{"formula": "LaThN₂I", "sg": "P2₁/m", "case": "at 2 GPa", "xc": "r2SCAN meta-GGA", "volume [Å³/atom]": 25}
{"formula": "TaMoW2", "sg": "Fm-3m", "case": "on the lattice of TaNbW2", "xc": "rMS-RPBEl", "density of states within about 0.2 eV of the Fermi level [states/eV per atom]": 0.411}
{"formula": "CaZnAl₆", "sg": "P4/mmm", "xc": "DFT (PBEsol)", "remark": "without LO-TO splitting", "highest zone-center phonon frequency [cm-1]": 409}
{"formula": "Ru2Rh", "sg": "R32", "xc": "HSE06 hybrid DFT", "calculated band gap [eV]": 0.0}
{"formula": "TiTaZn₂", "sg": "P4/mmm", "xc": "DFT (PBEsol)", "remark": "without LO-TO splitting", "highest zone-center phonon frequency [cm-1]": 258}
{"formula": "Rb₃LiI₈", "sg": "Cm", "xc": "DFT (PBEsol)", "mean distance from the Li site to its 8 nearest neighbours [Å]": 3.501}
{"formula": "K₂MgH₃F", "sg": "Immm", "case": "(001)-plane biaxial strain: +2%", "xc": "r²SCAN+D3(BJ)", "remark": "without LO-TO splitting", "highest zone-center phonon frequency [cm-1]": 1175}
{"formula": "TiRh2Ge2", "sg": "I4/mmm", "case": "+3% biaxial strain in the (001) plane, other dimensions held", "xc": "r2SCAN meta-GGA", "calculated band gap [eV]": 0.0}
{"formula": "Mg₂ScNi₃", "sg": "P4/mmm", "xc": "DFT (PBEsol)", "density of states within about 0.2 eV of the Fermi level [states/eV per atom]": 0.597}
{"formula": "MnSnF₆", "sg": "P1̄", "experiment": "MnSnF6 (R-3): volume 14.93 Å³/atom (diffraction)", "xc": "DFT (PBEsol)", "remark": "not the ground state", "volume [Å³/atom]": 15}
{"formula": "LaTaO₄ (lanthanum tantalate)", "sg": "I4₁/a", "xc": "DFT-LDA", "calculated band gap [eV]": 4.6}
{"formula": "Mg2ZnO3", "sg": "P4/nmm", "xc": "PET-OMat-S (machine-learned potential)", "mean lattice thermal conductivity at 300 K [W/(m K)]": 9.706, "lattice thermal conductivity across the c axis at 300 K [W/(m K)]": 10.78, "lattice thermal conductivity along the c axis at 300 K [W/(m K)]": 7.552, "mean lattice thermal conductivity at 300 K with a single isotope of each element [W/(m K)]": 9.915}
{"formula": "Mo₂IrNi", "sg": "P4/mmm", "xc": "HSE06 hybrid DFT", "remark": "doubtful: it includes the strain energy of another functional's geometry", "formation energy [eV/atom]": -0.1}
{"formula": "VN2S6", "sg": "R3", "case": "+0.75% biaxial strain in the (0001) plane", "xc": "HSE06+D3(BJ)", "volume [Å³/atom]": 17}
{"formula": "NbV₂Pd₃", "sg": "P4/mmm", "xc": "DFT (PBEsol)", "formation energy [eV/atom]": -0.2}
{"formula": "Li₂Mg", "sg": "Cmcm", "xc": "DFT (PBEsol)", "lowest optical phonon at the zone centre (negative if imaginary) [cm⁻¹]": 58.69}
{"formula": "MgNiO₂", "sg": "P4/mmm", "xc": "HSE12s", "largest spin moment on one atom [μB]": 1.807}
{"formula": "CaSnSe₂", "sg": "R3̄m", "xc": "PET-OMAD-S (machine-learned potential)", "volume [Å³/atom]": 26}
{"formula": "Sr₂SnO₃Se", "sg": "Ama2", "xc": "HSE06 hybrid DFT", "lowest optical phonon at the zone centre (negative if imaginary) [cm⁻¹]": -71.64}
{"formula": "Sr₃MgCo₂O₆", "sg": "C2", "xc": "rev-vdW-DF2", "remark": "not the ground state; doubtful: it includes the strain energy of another functional's geometry", "formation energy [eV/atom]": -2.2}
{"formula": "LaLu₃O₆", "sg": "Pmn2₁", "case": "(100)-plane biaxial strain: +2%", "xc": "r2SCAN meta-GGA", "lattice constant a [Å]": 3.263, "lattice constant b [Å]": 6.085, "lattice constant c [Å]": 13.42, "density [g/cm³]": 9.470, "mean distance to the nearest neighbour [Å]": 2.271, "shortest distance from O to its first shell of neighbours [Å]": 2.166}
{"formula": "Pb₂GeSi₇", "sg": "Imm2", "xc": "SCAN+rVV10", "remark": "doubtful: it includes the strain energy of another functional's geometry", "formation energy [eV/atom]": 0.2}
{"formula": "K₃Ta₂BiO₉", "sg": "P3̄m1", "case": "(0001)-plane biaxial strain: +1.5%", "xc": "HSE06 hybrid DFT", "calculated band gap [eV]": 2.9}
{"formula": "MnCo₂Al", "sg": "Fm3̄m", "case": "+1.6% biaxial strain in (001), no Poisson relaxation", "xc": "PBEsol+DMFT", "largest lasting moment of a d shell in the paramagnet [μB]": 3.288, "largest instantaneous moment of a d shell [μB]": 3.502}
{"formula": "Sc₃Pt₂Mg", "sg": "P4/mmm", "xc": "DFT (PBEsol)", "lowest optical phonon at the zone centre (negative if imaginary) [cm⁻¹]": 66.07}
{"formula": "Hf₂RuAl₃", "sg": "R3̄m", "xc": "r2SCAN meta-GGA", "volume [Å³/atom]": 17}
{"formula": "V₂Al₃Zn₃", "sg": "C222", "xc": "r2SCAN meta-GGA", "density of states within about 0.4 eV of the Fermi level [states/eV per atom]": 0.382, "spin polarisation near the Fermi level [%]": -76.47, "largest spin moment on one atom [μB]": 1.610}
{"formula": "MnGaGe", "sg": "P4/nmm", "case": "(100)-plane biaxial strain: -2.4%", "xc": "PET-OMat-S (machine-learned potential)", "volume [Å³/atom]": 15}
{"formula": "SbSeI", "sg": "P63mc", "experiment": "SbSeI (Pnma): formation enthalpy -77.31 kJ/mol (powder, 298 K, electromotive force)", "xc": "rev-vdW-DF2", "formation energy [eV/atom]": -0.4}
{"formula": "BiSeBr (bismuth selenobromide)", "sg": "P6₃mc", "xc": "vdW-DF-cx", "lowest optical phonon at the zone centre (negative if imaginary) [cm⁻¹]": 23.14}
{"formula": "MgPtZn", "sg": "Pm", "xc": "HSE06 hybrid DFT", "volume [Å³/atom]": 16}
{"formula": "NaBC", "sg": "P6₃/mmc", "case": "(0001)-plane biaxial strain: -1.5%", "xc": "r²SCAN+D3(BJ)-ATM", "calculated smallest direct gap [eV]": 1.171}